Computed values

We ran TASK on ordered Ba0.5Sr0.5Au2 (P6/mmm) and found that its mean density of states in a window of roughly ±0.2 eV centred on EF is 0.254 states/eV per atom.

We ran HSE06 on RbSb (P212121) and found that its unit cell dimension a is 7.249 Å, its b-axis length is 7.476 Å, its length of lattice vector c is 12.94 Å, its density ρ is 3.926 g/cm³, its average nearest-neighbour interatomic distance is 3.272 Å and its min. internuclear distance is 2.854 Å. In the lab, it shows a = 7.197, b = 7.315, c = 12.815 Å (diffraction, on the paper's own axes) and a density of 4.08 g/cm³ (X-ray).